| formula | space group | system | method | remark | atomic volume [Å³/atom] | experiment |
|---|---|---|---|---|---|---|
| Al$_3$InN$_4$ | I4/mmm, #139 | +2.4% uniaxial strain along [001] | SevenNet-l3i5 (machine-learned potential) | - | 9.8 | - |
| monoclinic HfNbO4 | Pc, monoclinic | - | DFT (PBE) | - | 11.4 | - |
| Zr$_4$AlN$_3$ | P6$_3$/mmc, #194 | at 10 GPa | DFT-LDA | - | 13.1 | - |
| SnSi$_7$ | Pm, #6 | - | r2SCAN meta-GGA | - | 21.7 | - |
| InGaNSb | Pmm2, #25 | - | SevenNet-0 (machine-learned potential) | doubtful: it relaxed to a cell whose proportions differ from the given one's by over 8% | 22.6 | - |
| TiNiAl$_2$ | I4/mmm, #139 | - | SevenNet-0 (machine-learned potential) | - | 14.2 | - |
| Sc$_6$Al$_2$CN | Fm$\bar{3}$m, #225 | - | PET-OMat-S (machine-learned potential) | - | 17.8 | - |
| Ag3Cu3GaSb | R3m | - | PET-OMat-S (machine-learned potential) | - | 16.7 | - |
| Li4Mn5Sn3O16 | Cm | - | PBE+U | - | 11.4 | - |
| Pb$_5$S$_2$Se$_3$ | C2/m, #12 | - | DFT (PBEsol) | - | 27.3 | - |
| GeSiO$_4$ | P2$_1$, #4 | -3.6% biaxial strain in the (100) plane | rigid-ion Morse (force field) | - | 16.7 | - |
| CoPt$_2$Ni | Pmmm, #47 | +1.5% biaxial strain in the (100) plane | DFT (PBEsol) | - | 13.1 | - |
| Hf3Zr2N5 | R-3m | +1% biaxial strain in the (0001) plane | PET-MAD-S 1.6 (machine-learned potential) | - | 12.0 | - |
| Cd$_3$B$_2$Sn$_3$C$_2$ | P$\bar{6}$m2, #187 | -0.8% biaxial strain in the (0001) plane | DFT (PBE) | - | 18.2 | - |
| NiCuAl$_2$ | P4/mmm, #123 | - | DFT-LDA | - | 11.9 | - |
| In$_2$Ga$_3$AsN$_4$ | P1, #1 | +0.8% uniaxial strain along [001] | PET-MAD-S 1.6 (machine-learned potential) | - | 14.9 | - |
| Ag$_2$ZnFeF$_7$ | Ima2, #46 | - | PBE+U | - | 14.2 | - |
| MgZn$_3$Te$_4$ | Pm, #6 | - | MACE-MPA-0 (machine-learned potential) | - | 31.1 | - |
| HfN | P63/mmc | - | DFT (PBE) | - | 12.2 | HfN (Fm-3m): volume 11.53 Å³/atom (diffraction) |
| fcc Rh | - | - | r2SCAN meta-GGA | - | 14.0 | volume 13.75 Å³/atom (diffraction) |
| PbZrSe3 | R3m | - | optB88-vdW | - | 28.8 | - |
| YbMg$_2$Bi$_2$ | P$\bar{3}$m1, #164 | -1.2% biaxial strain in the (0001) plane | DFT (PBE) | - | 29.6 | unstrained YbMg2Bi2 (P-3m1): volume 29.57 Å³/atom (173 K, diffraction) |
| In5N2P3 | Cm | -2% biaxial strain in the (11-20) plane | DFT (PBEsol) | - | 20.7 | - |
| Cd4Te3Se | P-43m | - | Stillinger-Weber (force field) | - | 32.3 | - |